{"compound": "Fe2AlGaF10", "space_group": "C2/m", "method": "PBE+D2", "remark": "doubtful: it includes the strain energy of another functional's geometry", "ΔE_f [eV per atom]": -2.59}
{"compound": "ordered In0.75Ga0.25Se", "space_group": "Cm", "system": "2D slab, 1 layer", "method": "LDA", "remark": "doubtful", "electron affinity [eV]": 4.64}
{"compound": "Mg4Ag5Cd", "space_group": "P4/mmm", "system": "(110) surface, 4.8 Å film", "method": "PBE", "workfunction [eV]": 3.83}
{"compound": "PdSeS", "space_group": "P21/c", "system": "(001) surface, 5.8 Å film", "method": "PBEsol", "ionization potential [eV]": 5.25}
{"compound": "calcium cadmium fluoride CaCdF4", "space_group": "R-3m", "system": "neutral Cd-on-Ca antisite defect, 24-atom cell, from the pure elements", "method": "PBEsol", "defect formation energy [eV]": 5.38}
{"compound": "ordered TiNCl0.5Br0.5", "space_group": "R3m", "method": "LDA", "hole eff. mass (directional harmonic avg.) [m_0]": 0.797}
{"compound": "nickel arsenide NiAs", "system": "(10-10)-cut slab, about 9 Å thick, with Bi for the outermost As", "method": "PBEsol", "density of states N(E) averaged over approximately E_F ± 0.2 eV [states/eV per atom]": 0.732}
{"compound": "ordered Zr0.8Ti0.2C", "space_group": "C2/m", "method": "PBEsol", "cell parameter a [angstrom]": 10.79, "b [angstrom]": 3.261, "lattice parameter c [angstrom]": 7.971}
{"compound": "Cu3Sn intermetallic", "space_group": "P6_3/mmc", "system": "(0001) surface, 4.2 Å film", "method": "PET-MAD-S 1.6 (machine-learned potential)", "γ_surf [J/m²]": 1.08}
{"compound": "InGa2Al2As5", "space_group": "R3m", "method": "PBEsol", "K_0 [GPa]": 68}
{"compound": "niobium titanium vanadium oxide Nb2TiVO8", "space_group": "Cm", "method": "LDA", "density of states N(E) averaged over approximately E_F ± 0.4 eV [states/eV per atom]": 0.441, "near-E_F spin polarization [%]": 45.81, "largest local magnetic moment (spin contribution) [μB]": 1.219}
{"compound": "strontium titanium oxide SrTiO3", "space_group": "P4mm", "method": "CHGNet 0.3.0 (machine-learned potential)", "volume per atom [Å3/atom]": 12.4, "experiment": "SrTiO3 (Pm-3m): volume = 11.91 Å³/atom (diffraction)"}
{"compound": "molybdenum oxide MoO2", "system": "(100)-cut slab, about 9 Å thick, with Se for the outermost O", "method": "PW91", "net magnetization [μ_B/atom]": 0.32}
{"compound": "ordered Sn0.2Ge0.4Si0.4", "space_group": "Cm", "system": "substitutional Al impurity at the Si site (site 3 of 4), 1 in 12", "method": "LDA", "substitutional energy [eV]": -0.14}
{"compound": "Si2CGe", "space_group": "R3m", "system": "neutral Ge-on-Si antisite (next to 1 C), 28-atom cell, from the pure elements", "method": "LDA", "remark": "doubtful: it includes the strain energy of another functional's geometry", "defect formation energy [eV]": 0.51}
{"compound": "YScInN3", "space_group": "P3m1", "system": "neutral N interstitial, 24-atom cell", "method": "PBEsol", "maximum host-atom displacement Δr_max [angstrom]": 0.633}
{"compound": "Li2Ga intermetallic", "space_group": "Cmcm", "method": "PBEsol", "calculated electronic band gap [eV]": 0.00}
{"compound": "CoNi3Si4", "space_group": "R3", "system": "Ge substituting for Si (next to 1 Co, 6 Ni and 6 Si), 1 in 16", "method": "MACE-MPA-0 (machine-learned potential)", "substitutional energy [eV]": 0.72}
{"compound": "PdSn4", "space_group": "Ccce", "system": "(110) surface, 11.2 Å film", "method": "PBEsol", "γ_surf [J/m²]": 0.70}
{"compound": "cesium manganese phosphide CsMn2P2", "space_group": "I4/mmm", "system": "(101) surface, 7.4 Å film", "method": "PBE", "workfunction [eV]": 3.62}
{"compound": "ordered Sn0.25Ge0.75", "space_group": "Cm", "system": "neutral Ge vacancy (site 8 of 9), 24-atom cell, Sn-rich", "method": "LDA", "defect formation energy [eV]": 2.22}
{"compound": "ordered ScIn0.5Ga0.5O3", "space_group": "R3", "method": "LDA", "calculated largest spacing between adjacent energy levels near the Fermi level [eV]": 2.959, "calculated HOMO-LUMO gap [eV]": 2.959}
{"compound": "ordered Mg0.375Cd0.25Zn0.375S", "space_group": "Cmm2", "method": "r2SCAN", "calculated electronic band gap [eV]": 2.75}
{"compound": "GaAl2P2N", "space_group": "Imm2", "system": "(100) surface, 3.6 Å film", "method": "PBEsol", "γ_surf [J/m²]": 0.81}
{"compound": "Hg2PBr", "space_group": "R3m", "system": "(11-20) surface, 8.7 Å film", "method": "PBE", "electron affinity [eV]": 4.09}
{"compound": "ordered W0.5Mo0.5", "space_group": "Cmmm", "system": "(100) surface, 11.1 Å film", "method": "r2SCAN", "workfunction [eV]": 3.94}
{"compound": "wurtzite GaP", "space_group": "P63mc", "system": "(10-10) surface, 9.9 Å film", "method": "LDA", "average nearest-neighbor distance [angstrom]": 2.294, "film thickness t from the outermost nuclear positions [angstrom]": 8.096, "closest atom–atom distance [angstrom]": 2.233}
{"compound": "MnP-type PdGe", "space_group": "Pnma", "system": "(001) surface, 9.3 Å film", "method": "PBEsol", "average nearest-neighbor distance [angstrom]": 2.487, "film thickness t from the outermost nuclear positions [angstrom]": 8.291, "closest atom–atom distance [angstrom]": 2.465}
{"compound": "InAl3P4", "space_group": "I-42m", "method": "HSE06", "calculated largest spacing between adjacent energy levels near the Fermi level [eV]": 2.360, "calculated HOMO-LUMO gap [eV]": 2.360}
{"compound": "AuCuSn2 intermetallic", "space_group": "R3", "system": "neutral Cu vacancy (site 1 of 3), 24-atom cell", "method": "revPBE", "density of states N(E) averaged over approximately E_F ± 0.4 eV [states/eV per atom]": 0.375}
{"compound": "HfSSe", "space_group": "P3m1", "system": "sheet, 1 layer", "method": "PBE+D3(BJ)", "ionization potential [eV]": 5.73}
{"compound": "beta-AlNi", "method": "PBE", "volume per atom [Å3/atom]": 12.2, "experiment": "volume = 11.96 Å³/atom (diffraction)"}